Computed values

| compound | symmetry | case | experiment | theory | remark | result |
|---|---|---|---|---|---|---|
| Co$_{2}$Li$_{11}$ | I-43m | - | - | SevenNet-l3i5 (machine-learned potential) | not the ground state | mean atomic volume 16.5 A^3/atom |
| ordered LuIn$_{0.5}$Ga$_{0.5}$O$_{3}$ | P-3m1 | - | - | DFT (PBE) | doubtful | hole effective mass m$_{h}$* harmonically averaged over directions 0.581 m₀ |
| HgZn3S4 | P3m1 | +1.5% biaxial strain in the (0001) plane, other dimensions held | - | DFT (PBE) | - | theoretical electronic band gap 0.74 eV |
| ordered Ge$_{0.125}$Si$_{0.875}$ | P-43m | -2.4% biaxial strain parallel to (001) | - | Tersoff (force field) | without LO-TO splitting | highest Γ-point phonon frequency 547 1/cm |
| CsCl | Pm-3m | -4.5% biaxial strain in the (110) plane | CsCl (Pm-3m): highest zone-centre phonon 101 cm⁻¹ (film, far-infrared transmission) | DFT-LDA | without LO-TO splitting | highest Γ-point phonon frequency 161 1/cm |
| ordered Hf$_{0.25}$Zr$_{0.5}$Ti$_{0.25}$O$_{2}$ | C222 | +1.2% biaxial strain parallel to (001) | - | DFT (PBEsol) | - | lattice constant a 5.623 Å; b lattice parameter 10.51 Å; unit-cell edge length c 5.480 Å; ρ$_{calc}$ 5.503 g/cm³; mean distance to the closest neighbouring atom 2.009 Å; minimum first-shell coordination distance d$_{min}$ of O 1.960 Å |
| HfSeTe | - | two-dimensional structure | - | HSE06 hybrid DFT | - | EA 4.64 eV |
| ErGa$_{2}$ | P6/mmm | -0.5% biaxial strain parallel to (10-10) | unstrained ErGa2 (P6/mmm): volume 20.66 Å³/atom (diffraction) | DFT (PBEsol) | - | mean atomic volume 19.3 A^3/atom |